Simulation summary

TaMoSi [P-62m, No. 189], substitutional As impurity at the Si site (As_Si) (6-fold site), sublattice concentration 1/9 / DFT-r2SCAN / unit cell dimension a: 6.921 Å / length of lattice vector c: 3.323 Å / average of the 6 shortest interatomic distances from the doping site: 2.460 Å / lattice volume change on a per-atom basis: 0.532 %
6R-TaSe2 [R3m], Cr substituting for Ta (site 1 of 2), 1 in 8 / rVV10 / unit cell dimension a: 3.518 Å / length of lattice vector c: 38.09 Å / average of the 6 shortest interatomic distances from the doping site: 2.561 Å / lattice volume change on a per-atom basis: -0.002 %
Hg2ZnS3 [C2], Ga substituting for Hg, 12.5% Ga / r2SCAN+D3(BJ) / unit cell dimension a: 6.434 Å / length of lattice vector b: 4.338 Å / length of lattice vector c: 9.406 Å / average of the 2 shortest interatomic distances from the doping site: 2.300 Å / lattice volume change on a per-atom basis: -0.737 %
TiNi2Al5 [P2/m], Ga substituting for Al (site 3 of 4), 1 in 20 / DFT-r2SCAN / unit cell dimension a: 4.596 Å / length of lattice vector b: 5.555 Å / length of lattice vector c: 4.642 Å / average of the 12 shortest interatomic distances from the doping site: 2.719 Å / lattice volume change on a per-atom basis: 0.048 %
Sr2Au3Zn4Sn [P-4m2], Ba substituting for Sr, 12.5% Ba / DFT-r2SCAN / unit cell dimension a: 4.459 Å / length of lattice vector c: 11.00 Å / average of the 16 shortest interatomic distances from the doping site: 3.500 Å / lattice volume change on a per-atom basis: 0.815 %
1T-TiS2 [P-3m1, No. 164] / r2SCAN+rVV10 / unit cell dimension a: 3.410 Å / length of lattice vector c: 5.742 Å; vs lab value: a = 3.4 Å (powder X-ray diffraction)
HgZn3Te4 [R3m] / DFT-r2SCAN / unit cell dimension a: 4.398 Å / length of lattice vector c: 43.28 Å
HfFeCoGa [F-43m], Ge substituting for Ga, 1 in 8 / DFT-r2SCAN / unit cell dimension a: 5.956 Å / average of the 8 shortest interatomic distances from the doping site: 2.565 Å / lattice volume change on a per-atom basis: -0.114 %
TaW2Mo2Si10 [I4/mmm, No. 139] / DFT-r2SCAN / unit cell dimension a: 3.216 Å / length of lattice vector c: 39.43 Å
BaPd2Cu3 [P6/mmm, No. 191] / DFT-r2SCAN / unit cell dimension a: 5.411 Å / length of lattice vector c: 4.177 Å
Ba2Ga3Si [P-6m2, No. 187], substitutional Al impurity at the Si site (Al_Si), sublattice concentration 1/4 / DFT-r2SCAN / unit cell dimension a: 4.352 Å / length of lattice vector c: 10.33 Å / average of the 3 shortest interatomic distances from the doping site: 2.521 Å / lattice volume change on a per-atom basis: 1.419 %
Hf3Ni2Si4 [C2/m], Al substituting for Si (3-fold site), 1 in 12 / DFT-r2SCAN / unit cell dimension a: 9.609 Å / length of lattice vector b: 3.922 Å / length of lattice vector c: 7.579 Å / average of the 3 shortest interatomic distances from the doping site: 2.380 Å / lattice volume change on a per-atom basis: 0.948 %
CoIn6 [P4/mmm], Mg substituting for In (site 2 of 3), 1 in 24 / DFT-r2SCAN / unit cell dimension a: 4.455 Å / length of lattice vector c: 8.060 Å / average of the 12 shortest interatomic distances from the doping site: 3.256 Å / lattice volume change on a per-atom basis: -1.073 %
In2ZrF6 [C2/m, No. 12], substitutional Cl impurity at the F site (Cl_F) (site 1 of 2), sublattice concentration 1/18 / DFT-PBEsol / unit cell dimension a: 7.311 Å / length of lattice vector b: 7.696 Å / length of lattice vector c: 6.907 Å / average nearest-neighbor distance at the doped site: 2.542 Å / lattice volume change on a per-atom basis: 2.114 %
AgAuGa2Se4 [I-4] / DFT-PBEsol / unit cell dimension a: 5.882 Å / length of lattice vector c: 11.20 Å
Hf2NbGe [P4/mmm, No. 123] / DFT-r2SCAN / unit cell dimension a: 3.507 Å / length of lattice vector c: 6.126 Å / calculated density: 11.51 g cm⁻³ / avg. NN distance rNN: 2.904 Å / shortest interatomic distance: 2.893 Å